Crystal & Symmetry & Case & Functional & Remark & Atomic volume [Å³/atom] & experimental value \\
\hline
CdHg$_{3}$S$_{4}$ & #215 & (110)-plane biaxial strain: -3% & DFT-PBEsol & - & 24.6 & - \\
WPt4Ir3 & I4/mmm & - & DFT-PBEsol & - & 14.7 & - \\
GdCoPbSi2 & Aem2 & at 10 GPa & PET-OMat-S (machine-learned potential) & - & 17.6 & - \\
SnGe$_{3}$Se$_{3}$Te & #38 & (100)-plane biaxial strain: +2% & DFT (r2SCAN) & - & 26.0 & - \\
Co3Rh2PtNi2 & Cm & - & PET-OMat-S (machine-learned potential) & - & 12.4 & - \\
WMo$_{2}$Co$_{2}$ & #107 & - & PET-OMat-S (machine-learned potential) & - & 13.8 & - \\
KLaTi$_{2}$O$_{6}$ & #38 & - & MACE-MPA-0 (machine-learned potential) & - & 12.2 & - \\
CoIr3 & Pm-3m & -2.4% biaxial strain in the (001) plane & r²SCAN+rVV10 & - & 12.9 & - \\
Rh$_{3}$NiGa$_{2}$ & #164 & -2% axial strain in the [1-100] direction & DFT (r2SCAN) & - & 13.1 & - \\
Y$_{3}$RuPb$_{3}$Ge$_{2}$ & #189 & - & r²SCAN+SOC & - & 23.7 & - \\
Zn$_{3}$S$_{2}$Se & #115 & - & DFT (r2SCAN) & - & 20.6 & - \\
CV$_{2}$ & #164 & (11-20)-plane biaxial strain: +2% & PET-OMAD-S (machine-learned potential) & - & 10.9 & unstrained CV2 (Pbcn): volume 10.99 Å³/atom (diffraction) \\
BaCa$_{3}$Pd$_{6}$Cu$_{2}$ & #160 & - & DFT-PBEsol & - & 18.4 & - \\
CrFe$_{5}$Cu$_{2}$ & #139 & - & DFT-PBEsol & doubtful & 10.8 & - \\
V4Re3 & R-3m & - & DFT-PBEsol & - & 13.5 & - \\
In$_{3}$VO$_{7}$ & #160 & - & PET-MAD-S 1.6 (machine-learned potential) & - & 14.8 & - \\